According to HSE06, BaSrTl4Te4 (space group #10) has a computed lowest direct bandgap of 1.936 eV and a hole eff. mass (directional harmonic avg.) of 0.288 m0.
At the HSE06 level, BeHg3S2Se2 (space group #160) (using the BeCd3S2Se2 cell parameters) shows a computed lowest direct bandgap of 0.565 eV.
According to MS2, AgAuZnSiSe4 (space group #82) has a computed lowest direct bandgap of 0.355 eV.
At the LDA level, MgIn2SnN4 (space group #121) shows a computed lowest direct bandgap of 0.294 eV.
According to PBE0, Zr3PtS6Se2 (space group P3m1) has a computed lowest direct bandgap of 2.445 eV.
According to vdW-DF3-opt2, Sr4P2ClI (space group #166) (using the Ca4P2ClI cell parameters) has a computed lowest direct bandgap of 1.109 eV.
According to M06, NaAs3O4I2 (space group #38) (at 2 GPa) has a computed lowest direct bandgap of 2.594 eV.
At the DD-RSH-CAM level, Hf2SnGeO8 (space group #65) shows a computed lowest direct bandgap of 4.942 eV.
At the SCAN0 level, Sn2PtS3Se3 (space group #156) (ε_biax = +0.8% in the (0001) plane) shows a computed lowest direct bandgap of 2.800 eV.
According to GGA-PBEsol, Lu8O8H7F (space group #160) has a computed lowest direct bandgap of 2.859 eV.
In experiments on CrSi2 (P6222), the smallest direct gap is 0.67 eV (optical absorption). At the HSE06 level, hexagonal CrSi2 shows a computed lowest direct bandgap of 1.471 eV.
According to HSE06+D3, Ga8Se5S3 (space group #156) (at 0.5 GPa) has a computed lowest direct bandgap of 2.033 eV.
In experiments on InAs (wurtzite, P63mc), the band gap is 0.44 eV (nanostructure, 300 K, polarized photocurrent spectroscopy). At the r²SCAN level, wurtzite InAs (space group P63mc) (remark: doubtful: the gap is so narrow that the bands may be crossed or inverted) shows a computed lowest direct bandgap of 0.135 eV.
According to LAK, BaGa2Al2O7 (space group #155) has a computed lowest direct bandgap of 3.143 eV.
At the WC level, Ag2CdSiS3Te (space group #8) (ε_biax = +0.8% in the (001) plane) shows a computed lowest direct bandgap of 0.604 eV.
According to HSE06, TiPtPb (space group #216) (remark: doubtful: two programs disagree under PBEsol) has a computed lowest direct bandgap of 2.043 eV.
At the HSE06 level, Rb2GeClBr3 (space group #71) (using the Cs2GeClBr3 cell parameters) shows a computed lowest direct bandgap of 1.919 eV and a median energy of optical transitions of 6.005 eV.
According to r2SCAN+D3(BJ), SbSeBr (space group #186) (using the SbSeCl cell parameters) has a computed lowest direct bandgap of 0.980 eV.
At the SCAN level, Ag2InGaS4 (space group #121) shows a computed lowest direct bandgap of 0.767 eV.
According to GGA-PBEsol, MgC4O4 (space group #141) has a computed lowest direct bandgap of 3.604 eV.
According to WC, Ba4CaO5 (space group #87) (using the Sr4CaO5 cell parameters) has a computed lowest direct bandgap of 1.948 eV.
At the HSEsol level, Pb2ZrSnO6 (space group P4mm) (on the lattice of Pb2ZrTiO6) shows a computed lowest direct bandgap of 3.963 eV.
At the HISS level, Ti2N2S (space group #36) shows a computed lowest direct bandgap of 2.570 eV.
According to HSE06, La3YSc2O9 (space group #156) has a computed lowest direct bandgap of 5.087 eV.